With PW91, we obtain for Ga2AlBN4 in Pm (-3% biaxial strain in the (001) plane) a computed lowest direct band-gap energy E_dir of 2.115 eV.
With PBE, we obtain for akimotoite (MgSiO₃) (-2% [0001] uniaxial strain) a computed lowest direct band-gap energy E_dir of 6.264 eV. Experiment gives unstrained MgSiO3 (enstatite, Pbca) a band gap of 8.8 eV (300 K, normal-incidence specular reflectance).
Calculations on 3R-MoSe₂ (-1% equibiaxial strain in (0001)) with PBE+D3(BJ) yield a computed lowest direct band-gap energy E_dir of 1.640 eV. Experimentally, unstrained MoSe2 (P63/mmc) has a smallest direct gap of 1.47 eV (single crystal, optical absorption).
With PBE+D3(BJ), we obtain for orthorhombic SiS2 in Ibam (-2.25% uniaxial strain along [010]) a computed lowest direct band-gap energy E_dir of 2.948 eV.
With PBE+D4, we obtain for InGa3Se2S2 in P3m1 (at 3 GPa) a computed lowest direct band-gap energy E_dir of 1.024 eV.
Calculations on B2 NaI with LDA yield a computed lowest direct band-gap energy E_dir of 2.412 eV. When NaI (Fm-3m) is measured, the band gap is 5.9 eV (at an uncertain temperature).
Calculations on Cd₂Zn₆S₇Se in Cm, No. 8 with PBEsol yield a computed lowest direct band-gap energy E_dir of 1.408 eV.
Calculations on MoSSe in P6̄m2, No. 187 with HSE06 yield a computed lowest direct band-gap energy E_dir of 1.279 eV.
With PBE, we obtain for NaAlMo2O8 in P2 a computed lowest direct band-gap energy E_dir of 2.393 eV. In experiments on NaAlMo2O8 (monoclinic, C2/c), the optical gap is 4.5 eV (ceramic, diffuse reflectance).
Calculations on ZrSiC2 in R3m (+1.5% biaxial strain in the (0001) plane) with GLLB-SC yield a computed lowest direct band-gap energy E_dir of 2.191 eV.
With GLLB-SC, we obtain for GaAl₃AsSb₃ in Cm, No. 8 a computed lowest direct band-gap energy E_dir of 1.051 eV.
Calculations on an ultrathin sheet of In₂SeS (under an in-plane biaxial strain of -2%) with PBE yield a computed lowest direct band-gap energy E_dir of 1.854 eV.